Computed values

At the r2SCAN meta-GGA level, AgMg2GaS4 (I-42m) shows a mean atomic volume of 22 A^3/atom.

According to r²SCAN+rVV10, rock salt sodium hydride has a total magnetic moment per atom of 0.0 μB per atom.

At the r2SCAN meta-GGA level, Al2SnO4 (Ama2) shows a shear modulus of 35 GPa and a Young's modulus E of 90 GPa.

At the r2SCAN meta-GGA level, the (210) tetragonal YTh2Si2 surface (P4/mbm) shows a γ_surf of 1.4 J/m^2.

At the r2SCAN meta-GGA level, orthorhombic Sr2Fe4GeP3 (Amm2) (remark: the crystal is unstable) shows a negative of the reaction energy (−ΔE_r) with solid S of 4.48 eV per S atom.

At the derived from the RPA on the volume (on r²SCAN's orbitals) level, thortveitite-type indium pyrosilicate shows a RPA mass density of 5.01 g cm⁻³. As measured, it has a density of 5112 kg/m³, or 5.112 g/cm³.

According to r2SCAN meta-GGA, orthorhombic monopotassium arsenate (Fdd2) has a mean atomic volume of 13 A^3/atom.

At the r2SCAN meta-GGA level, the (121) orthorhombic YCoNi surface (Imma) shows a γ_surf of 1.6 J/m^2.

At the HSE06 hybrid DFT level, monoclinic sodium rhenate(VII) (P2_1/c) shows a theoretical band-gap energy of 5.8 eV.

At the r2SCAN meta-GGA level, Gd3RuO7 (Cmc21) shows a shear modulus of 74 GPa and a Young's modulus E of 188 GPa.

At the HSE06 hybrid DFT level, Li2TeS3 (P21/c) shows a theoretical band-gap energy of 1.6 eV. Experiment gives it an optical gap of 1.95 eV (at an unstated temperature, from the optical absorption spectrum).

According to r²SCAN+rVV10, ScInSe2 (R-3m) has a mass density of 5.27 g cm⁻³, an energy relative to the most stable decomposition products of 36 meV per atom and a cohesive energy per atom of 4.43 eV/atom.